First-principles data

We ran r²SCAN on ScZn3InO6 (scandium zinc indium oxide) (R3m, No. 160) (at 8 GPa) (remark: without LO-TO splitting) and found that its highest phonon wavenumber at q = 0 (without LO–TO splitting) is 724 cm⁻¹.

When α-tungstic oxide (P4/ncc, No. 130) (-2% biaxial strain in the (001) plane) is calculated with GGA-PBEsol, the volume is 13.1 Å3/atom. In the lab, unstrained WO3 (P4/ncc) shows a volume of 13.74 Å³/atom (diffraction).

When MgVO3 (magnesium vanadium oxide) (Cmcm, No. 63) is calculated with HSE, the wavenumber of the lowest-lying optical phonon at the Brillouin zone centre (negative if imaginary) is 101.0 cm⁻¹.

When Ti2Ru3PtAl2 intermetallic (P4/mmm, No. 123) is calculated with PET-OMAD-S (machine-learned potential), the polycrystalline shear modulus in the Voigt-Reuss-Hill approximation is 103.6 GPa, the E_VRH is 265.8 GPa, the elastic tensor component C11 is 347.7 GPa, the elastic tensor component C12 is 140.9 GPa, the elastic tensor component C13 is 118.2 GPa and the elastic tensor component C33 is 383.1 GPa.

When Ti2MoSi6 (titanium molybdenum silicide) (C222, No. 21) is calculated with HSE (remark: doubtful: it includes the strain energy of another functional's geometry), the ΔEf is -0.57 eV per atom.

We ran HSE on LaCuRhGe2 (lanthanum copper rhodium germanide) (I-4m2, No. 119) and found that its DOS within ~0.2 eV of EF is 0.518 states/eV per atom.

When Cs2MgSnCl6 (Fm-3m) is calculated with DD-RSH-CAM, the calculated band gap Eg is 5.05 eV.

When LuWF6 (lutetium tungsten fluoride) (Fm-3m, No. 225) is calculated with vdW-DF-cx, the wavenumber of the lowest-lying optical phonon at the Brillouin zone centre (negative if imaginary) is 39.66 cm⁻¹.